Calculated properties

Experiment gives Zr5Si3 (P63/mcm) a volume of 18.71 Å³/atom (diffraction). Within PBEsol, Mn5Si3-type Zr5Si3 is found to have a mean atomic volume of 19 Å3/atom.

In experiments on BaNd2ZnO5 (I4/mcm), a = 6.76, c = 11.546 Å (tetragonal, x-ray powder Rietveld refinement). Within RPBE, tetragonal BaNd2ZnO5 (I4/mcm, no. 140) is found to have a lattice parameter along the a axis of 6.887 Å and a c-axis lattice parameter of 11.797 Å.

scheelite LiLuF4 was studied in PBEsol, at 300 K with vibrations, on the crystal relaxed again in that, where its mean atomic volume equals 12 Å3/atom.

Experimentally, YCo3B2 (P6/mmm) has a volume of 11.11 Å³/atom (diffraction). hexagonal YCo3B2 (P6/mmm, no. 191) was studied in optB86b-vdW, where its mean atomic volume equals 11 Å3/atom.

In the lab, K2ReH9 (P-62m) shows a = 9.599, c = 5.549 Å (diffraction). Within PBE, hexagonal K2ReH9 (P-62m, no. 189) is found to have a lattice parameter along the a axis of 9.614 Å and a c-axis lattice parameter of 5.611 Å.

scheelite-type CaMoO4 (I41/a, no. 88) was studied in PBE, where its maximum phonon frequency at Γ with the non-analytical term correction equals 883 cm^-1.

In the lab, TlBr (Pm-3m) shows a refractive index of 2.384 (CsCl type, at 650 nm). B2 TlBr was studied in HSE06+D3 (remark: of the electrons alone, at long wavelengths), where its n equals 2.37 and its linear birefringence equals 0.000.

Experiment gives Nb3Se5Cl7 (P21/m) a band gap of 1.49 eV (monoclinic, 300 K). Within MS2, Nb3Se5Cl7 (P21/m) is found to have a calculated bandgap of 1.3 eV.

In experiments on NaCl (Fm-3m), the zone-centre LO phonon is 264 cm⁻¹ (rock-salt, single crystal, from assignment of second-order Raman spectra). rock-salt NaCl was studied in PBE, where its maximum phonon frequency at Γ with the non-analytical term correction equals 246 cm^-1 and its ωLO(q → 0) equals 246 cm^-1.

When CuI (F-43m) is measured, the refractive index is 2.346 (cubic, at 589 nm). Within r2SCAN0, gamma-CuI (F-43m, no. 216) (remark: of the electrons alone, at long wavelengths) is found to have a n of 2.17 and a linear birefringence of 0.000.

tetragonal NaInTe2 (I4/mcm, no. 140) was studied in revPBE, where its calculated minimum direct band gap equals 0.84 eV.

Within HSE06+D3, cubic double perovskite Ba2MgWO6 is found to have a calculated minimum direct band gap of 4.51 eV.

Measurements on AgGaS2 (I-42d) find a = 5.763, c = 10.313 Å (chalcopyrite, single crystal, 298 K, single-crystal x-ray diffraction). Within HSE06, tetragonal AgGaS2 is found to have a lattice parameter along the a axis of 5.770 Å and a c-axis lattice parameter of 10.461 Å.

Within vdW-DF3-opt2, cubic PrRu4P12 (Im-3, no. 204) is found to have an E_f of -0.7 eV atom⁻¹.

Measurements on SrCN2 (R-3m) find a = 3.973, c = 15.028 Å (293 K, diffraction). beta-SrCN2 was studied in PBEsol, where its lattice parameter along the a axis equals 3.942 Å and its c-axis lattice parameter equals 15.033 Å.

Experiment gives ZnMoO4 (P-1) a volume of 14.27 Å³/atom (diffraction). triclinic ZnMoO4 was studied in r²SCAN, where its mean atomic volume equals 14 Å3/atom.